compound  space group  measured  method  result
α-CsSO2F  Pnma, #62  a = 7.91, b = 6.661, c = 7.989 Å (powder, on the paper's own axes)  PBEsol  lattice constant a 8.865 Å; lattice constant b 6.319 Å; lattice constant c 7.835 Å; density 3.268 g/cm³; mean distance to the nearest neighbour 1.857 Å; shortest distance from F to its first shell of neighbours 1.754 Å
thenardite (Na2SO4)  Fddd, #70  volume 12.67 Å³/atom (diffraction)  MACE-MPA-0+D3(BJ) (machine-learned potential)  volume 12.7 Å³ per atom